Computed values

Crystal, expt., Method, Compression modulus [GPa]
monoclinic InSe, bulk modulus = 44 GPa (equation-of-state fit), PBE+D3(BJ), 33